Calculated properties

Li$_{2}$RhO$_{2}$F in P$\bar{3}$m1 by LDA (remark: doubtful) => orientationally averaged effective hole mass (harmonic average) 5.806 m_0
MgSnAs$_{2}$ in Pna2$_{1}$ by r2SCAN+D3(BJ) => electron effective mass 0.10 m_0
Sc$_{2}$SiO$_{5}$ in Cmc2$_{1}$ by PBEsol => softest optical mode frequency at q = 0 (negative if unstable) 129.9 cm-1, mean electronic dielectric constant ε$_{∞}$ 3.983, long-wavelength refractive index n$_{∞}$ averaged over polarisation directions 1.996 [experiment: Sc2SiO5 (monoclinic C2/c): refractive index = 1.84 (single crystal, middle principal value)]
SnSi$_{7}$ in Amm2, constrained to the GeSi$_{7}$ lattice by r2SCAN => average nearest-neighbor distance 2.335 angstrom, mean bond length between the Sn site and its 4 nearest neighbours 2.474 angstrom
GaAs in P4$_{2}$/mnm, +3.6% isotropic strain within the (001) plane by GFN1-xTB (tight binding) => volume 26.7 Å³/atom [experiment: unstrained GaAs (F-43m): volume = 22.59 Å³/atom (diffraction)]
CaYIr4 in F-43m by HSE06 => bulk modulus B 201 GPa
In4AlGaP2Sb4 in P1 by PET-OMat-S (machine-learned potential) => bulk modulus B 47 GPa
CsK2Cu3As2 in R-3m, at 8 GPa by r2SCAN => lattice parameter along the a axis 5.467 angstrom, lattice parameter c 19.95 angstrom, volumetric mass density 5.320 g/cc, average nearest-neighbor distance 2.665 angstrom, shortest Cu nearest-neighbour distance 2.299 angstrom, longest Cu–X distance (X = first-shell neighbor) 2.299 angstrom
CaNi$_{3}$Zn$_{2}$ in P6/mmm, constrained to the CaNi$_{3}$Al$_{2}$ lattice by PBEsol => near-Fermi-level density of states (DOS, window half-width ≈ 0.2 eV) 0.523 states/eV per atom, largest local spin magnetic moment μ$_{spin}$ 0.000 μB, Drude plasma energy ħω_p averaged over directions 4.535 eV, free-carrier plasma energy in the ab plane 2.990 eV, intraband plasma frequency ω$_{p}$ (E ∥ c) 6.620 eV, orientationally averaged ρλ figure of merit 12.47 10⁻¹⁶ Ω m²
YTiRuAg in P4mm by r2SCAN+SOC => volume 18.6 Å³/atom
Au$_{8}$Sn in I4/mmm by r2SCAN => formation energy per atom 0.01 eV/atom
Ag2InGaSSe3 in P1 by optPBE-vdW => volume 26.6 Å³/atom
Cs3TaSeTe3 in R3m by N12 => calculated minimum direct band gap 1.647 eV
AgAl$_{5}$ in Pmmm by r2SCAN => near-Fermi-level density of states (DOS, window half-width ≈ 0.2 eV) 0.340 states/eV per atom
HfTiAu$_{2}$ in P4mm by r2SCAN => volume 18.1 Å³/atom
GaIn$_{2}$B$_{2}$As$_{5}$ in Cm by r2SCAN+SOC (remark: doubtful: it includes the strain energy of another functional's geometry) => formation energy per atom -0.05 eV/atom